First-principles data

crystal  symmetry  case  measured  functional  remark  result
VPb3  Pm-3n  -  -  DFT-PBEsol  -  net magnetization 0.8 μB per atom
Ba2TiPbO6  Amm2  -  -  PBE0  -  computed bandgap energy 2.6 eV
MnPO4  Cmcm  +1% biaxial strain in the (001) plane  -  DFT-PBE  -  distance from phosphorus to the furthest atom in its first coordination sphere 1.572 Å; ε_⊥ (normal to the (001) plane) -0.742 %
Ba2SrMn2O6  I4/mmm  -  -  PBE+U  -  lattice constant a 3.972 Å; c lattice constant 21.20 Å
TiMoC2  R-3m  -  -  DFT (LDA)  doubtful: it includes the strain energy of another functional's geometry  heat of formation -0.5 eV per atom
tetrataenite (NiFe)  -  +2% equibiaxial strain in (110)  unstrained NiFe (P4/mmm): volume = 11.49 Å³/atom (diffraction)  DFT-PBEsol  -  mean atomic volume 11 Å³ per atom
GeSi7  P-43m  -1.5% equibiaxial strain in (001)  -  GFN1-xTB (tight binding)  without LO-TO splitting  highest optical phonon frequency at Γ 453 cm^-1
Hf3Si3N8  C2  at 20 GPa  -  HSE06@PBE  -  computed E_g (direct) 2.907 eV
InB3N2As2  Pmm2  -  -  r²SCAN+rVV10  -  computed bandgap energy 0.0 eV
SrZn2Sb2  P-3m1  under 4 GPa  -  DFT-PBEsol  -  DOS within ~0.2 eV of E_F 0.042 states/eV per atom
HfSSe  R3m  -2.4% [1-100] uniaxial strain  -  PBE+D3(BJ)  doubtful: the gap is so narrow that the bands may be crossed or inverted  computed bandgap energy 0.1 eV
ilmenite-type MnGeO3  R-3  at 20 GPa  -  WC  -  computed bandgap energy 1.3 eV